Computed values

With DFT (r2SCAN), we obtain for SnZn2BaSb in P4/nmm a mean atomic volume of 26.1 A^3/atom.

With DFT (r2SCAN), we obtain for PtMgScLi in P4/nmm a volumetric mass density of 6.50 g cm⁻³, a cohesive energy (E_coh) of 3.98 eV/atom and a density of states at the Fermi level of 0.80 per eV per atom.

With PBEsol+DMFT at 600 K, we obtain for hollandite Cr4RbO8 a DMFT magnetic-ion character of the band-edge states (lesser of the two edge values, 0 if there is no gap or a broad band defines it) of 0.0 % and a mean long-time local moment on chromium in dynamical mean-field theory of 2.2 μ_B.

With r²SCAN+U, we obtain for ScY3O6 in R-3 a formation enthalpy of -3.96 eV/atom.

Measurements on KCuO2 (Cmcm) find a volume of 17.39 Å³/atom (diffraction). Calculations on KCuO2 in Cmcm (no spin) with DFT (r2SCAN) yield a mean atomic volume of 17.3 A^3/atom.

Calculations on ThCu2Ca2Se5 in C2/m with r²SCAN+rVV10 yield a mean atomic volume of 23.6 A^3/atom.

Calculations on TiCe2N3 in Immm with DFT (PBE) yield a highest magnetic moment on any atom of 0.12 μ_B, a magnetic polarization J of 0.04 T, a magnitude of the spin polarization at the Fermi level of 22 % and an E(lowest non-FM order) − E(FM) of 0.3 meV per magnetic atom.

With DFT (PBE), we obtain for Os3NiLu2 in P63/mmc a volumetric mass density of 15.97 g cm⁻³, an energy above the lowest-energy combination of other phases of 18 meV/atom, a cohesive energy (E_coh) of 6.75 eV/atom and a density of states at the Fermi level of 0.64 per eV per atom.

As measured, Ta2O5 (orthorhombic) has a density of 8.27 g/cm³. As measured, Ta2O5 (phase not stated) has a cohesive energy of 7.16 eV per atom (atomization enthalpy at 298 K, from measured heats, thermochemical cycle). With DFT (r2SCAN), we obtain for Ta2O5 in I41/amd a volumetric mass density of 7.60 g cm⁻³, an energy above the lowest-energy combination of other phases of -109 meV/atom and a cohesive energy (E_coh) of 7.39 eV/atom.

Calculations on Ca(HSO4)2·H2O in P2/c with r²SCAN+rVV10 yield a magnetization M of 0.00 μ_B/atom.

With r²SCAN+rVV10, we obtain for Bi3MgCa2Rb3 in Cmme a volumetric mass density of 4.59 g cm⁻³, an energy above the lowest-energy combination of other phases of 6 meV/atom and a cohesive energy (E_coh) of 2.61 eV/atom.

Calculations on VNi2LiO4 in P-1 with r²SCAN+U yield a magnetization M of 0.00 μ_B/atom.